Computed values

According to r2SCAN+rVV10, a hafnium dopant on a tin site (6-fold site) in monoclinic Sn3O4 (P2_1/c) (1-in-12 replacement) has a calculated largest energy gap near the Fermi level of 2.110 eV and a calculated E_LUMO − E_HOMO of 2.110 eV. When Sn3O4 (P21/c) is measured, the band gap is 2.46 eV (powder, nanostructure, UV-vis diffuse reflectance).

According to HSE06, a neutral lead antisite on the calcium site in monoclinic Sr2CaPbSe4 (P2/m) (periodic cell with 32 atoms) has a calculated largest energy gap near the Fermi level of 2.808 eV and a calculated E_LUMO − E_HOMO of 2.808 eV.

At the PBE0 level, alpha-Zn3V2O8 shows a calculated largest energy gap near the Fermi level of 5.286 eV and a calculated E_LUMO − E_HOMO of 5.286 eV. In the lab, it shows a band gap of 2.96 eV (powder, UV-vis absorption edge with integrating sphere).

According to HISS, an arsenic dopant on a sulfur site (site 2 of 2) in rhombohedral Sc3InS6 (R3) (16.7% As doping) has a calculated largest energy gap near the Fermi level of 1.077 eV, a calculated E_LUMO − E_HOMO of 1.077 eV, a net spin magnetisation per cell of 1 Bohr magnetons and a largest on-site spin moment of 0.474 Bohr magnetons.

At the HISS level, a strontium dopant on a barium site in triclinic BaZnP2O7 (P-1) (1-in-4 replacement) (remark: doubtful: the cell isn't fully relaxed) shows a calculated largest energy gap near the Fermi level of 7.608 eV and a calculated E_LUMO − E_HOMO of 7.608 eV.

According to DD-r2SCANH, monoclinic SrAl4O7 (C2/c) has a calculated largest energy gap near the Fermi level of 7.747 eV and a calculated E_LUMO − E_HOMO of 7.747 eV. Experiment gives SrAl4O7 (C2/c) an optical gap of 5.11 eV (powder, doped with 15% Dy3+, combustion synthesis, UV absorption).

According to HSE06, Sn substituting for Bi in a sheet of Bi2In2Sb2Te9 (1 in 4) has a calculated largest energy gap near the Fermi level of 0.417 eV and a calculated E_LUMO − E_HOMO of 0.000 eV.

At the HSE06 level, a tin dopant on a boron site in wurtzite BP (2.78% Sn doping) shows a calculated largest energy gap near the Fermi level of 1.598 eV and a calculated E_LUMO − E_HOMO of 0.000 eV. Experimentally, undoped BP (zinc blende, F-43m) has a band gap of 2.0 eV.

At the r2SCAN0 level, cubic Ag3SO4F (P-43m) shows a calculated largest energy gap near the Fermi level of 3.656 eV and a calculated E_LUMO − E_HOMO of 3.656 eV.

At the HSE06 level, a neutral vacant rubidium site in tetragonal Rb2CrH5 (P4/mmm) (periodic cell with 32 atoms) (remark: not the ground state) shows a calculated largest energy gap near the Fermi level of 2.465 eV, a calculated E_LUMO − E_HOMO of 0.000 eV, a net spin magnetisation per cell of 11 Bohr magnetons and a largest on-site spin moment of 2.328 Bohr magnetons.

According to r2SCANh, a silicon dopant on a boron site in orthorhombic Li2B2S5 (Cmcm) (1-in-8 replacement) has a calculated largest energy gap near the Fermi level of 1.899 eV, a calculated E_LUMO − E_HOMO of 1.899 eV, a net spin magnetisation per cell of 1 Bohr magnetons and a largest on-site spin moment of 0.393 Bohr magnetons.

According to r2SCAN+rVV10, rhombohedral Sr3NiIrO6 (R-3c) has a calculated largest energy gap near the Fermi level of 0.809 eV and a calculated E_LUMO − E_HOMO of 0.176 eV.

According to HSE06, monoclinic MgZnSiO4 (C2/m) has a calculated largest energy gap near the Fermi level of 5.208 eV and a calculated E_LUMO − E_HOMO of 5.208 eV.

According to GW (G₀W₀@r2SCAN), InAl3As2Sb2 (Cm) has a calculated largest energy gap near the Fermi level of 1.272 eV and a calculated E_LUMO − E_HOMO of 1.272 eV.

According to GAM, a neutral vacant sulfur site (next to 1 Cd and 3 Zn) in monoclinic Cd2Zn3S3Se2 (Cm) (periodic cell with 30 atoms) has a calculated largest energy gap near the Fermi level of 1.235 eV and a calculated E_LUMO − E_HOMO of 1.235 eV.

At the HSE06 level, triclinic Na4Zr2Ge4SO13 (P1) shows a calculated largest energy gap near the Fermi level of 4.962 eV and a calculated E_LUMO − E_HOMO of 4.962 eV.

At the r2SCAN+rVV10 level, a cobalt dopant on a tungsten site in orthorhombic Ba2WO5 (Pnma) (1-in-4 replacement) shows a calculated largest energy gap near the Fermi level of 0.471 eV and a calculated E_LUMO − E_HOMO of 0.360 eV. When undoped Ba2WO5 (Pnma) is measured, the band gap is 3.9 eV (powder, UV-vis diffuse reflectance).

At the HSE06 level, Ru substituting for Si (site 2 of 5) in 15R-SiC (R3m) (1 in 20) shows a calculated largest energy gap near the Fermi level of 1.617 eV and a calculated E_LUMO − E_HOMO of 1.617 eV. Measurements on undoped SiC (15R, R3m) find a band gap of 3.0 eV (indirect).

According to r2SCAN+D3(BJ), Zr substituting for Ca in K2NiF4-type Ca2SiO4 (I4/mmm) (1 in 10) has a calculated largest energy gap near the Fermi level of 3.799 eV and a calculated E_LUMO − E_HOMO of 0.722 eV.

At the HSE06 level, a neutral arsenic antisite on the phosphorus site (site 3 of 4) in rhombohedral Al2PAs (R3m) (periodic cell with 48 atoms) shows a calculated largest energy gap near the Fermi level of 1.980 eV and a calculated E_LUMO − E_HOMO of 1.980 eV.

At the HSE06 level, a neutral Ga vacancy (site 1 of 4) in Ga4AlAsSb4 (Imm2) (30-atom cell) shows a calculated largest energy gap near the Fermi level of 0.651 eV and a calculated E_LUMO − E_HOMO of 0.000 eV.

At the TASK level, a neutral Sb-on-Ga antisite (site 4 of 5) in Ga5P4Sb (Cm) (30-atom cell) shows a calculated largest energy gap near the Fermi level of 0.837 eV and a calculated E_LUMO − E_HOMO of 0.837 eV.

At the TASK level, a bismuth dopant on a selenium site (3-fold site) in tetragonal Ga2Se3 (I4_1md) (1-in-24 replacement) shows a calculated largest energy gap near the Fermi level of 1.965 eV and a calculated E_LUMO − E_HOMO of 0.000 eV. Experimentally, undoped Ga2Se3 (β, Cc) has a band gap of 1.96 eV (300 K, indirect, electroabsorption).

According to WC, F substituting for O (4-fold site) in Ag2In2GeO6 (C2/m) (1 in 18) has a calculated largest energy gap near the Fermi level of 0.375 eV and a calculated E_LUMO − E_HOMO of 0.000 eV.

According to DD-r2SCANH, a neutral arsenic antisite on the phosphorus site (site 1 of 4) in monoclinic Al5P4As (Cm) (periodic cell with 50 atoms) has a calculated largest energy gap near the Fermi level of 2.489 eV and a calculated E_LUMO − E_HOMO of 2.489 eV.

According to LC-ωPBE, V substituting for Sc in thortveitite (Sc2Si2O7) (C2/m) (1 in 8) has a calculated largest energy gap near the Fermi level of 9.555 eV, a calculated E_LUMO − E_HOMO of 9.555 eV, a net spin magnetisation per cell of 2 Bohr magnetons and a largest on-site spin moment of 1.694 Bohr magnetons.

At the HSE06 level, cubic UPdCu4 (F-43m) shows a calculated largest energy gap near the Fermi level of 0.440 eV and a calculated E_LUMO − E_HOMO of 0.440 eV.

According to r2SCAN+D3(BJ), monoclinic CaP2O4H4 (C2/c) has a calculated largest energy gap near the Fermi level of 6.094 eV and a calculated E_LUMO − E_HOMO of 6.094 eV.

According to LDA, cubic Tl2ReCl6 (Fm-3m) (remark: not the ground state) has a calculated largest energy gap near the Fermi level of 0.387 eV and a calculated E_LUMO − E_HOMO of 0.387 eV.

At the HSE06 level, H substituting for O in stishovite (SiO2) (P42/mnm) (12.5% H) shows a calculated largest energy gap near the Fermi level of 4.003 eV and a calculated E_LUMO − E_HOMO of 0.000 eV. In experiments on undoped SiO2 (P42/mnm), the optical gap is 8.75 eV (single crystal, 290 K, optical absorption threshold).

According to rev-vdW-DF2, neutral lithium at an interstitial site in monoclinic NaTlCdTe2 (C2/m) (periodic cell with 30 atoms) has a calculated largest energy gap near the Fermi level of 0.966 eV and a calculated E_LUMO − E_HOMO of 0.000 eV.

According to r2SCAN+rVV10, rhombohedral MgVI4 (R-3m) has a calculated largest energy gap near the Fermi level of 2.085 eV and a calculated E_LUMO − E_HOMO of 2.085 eV.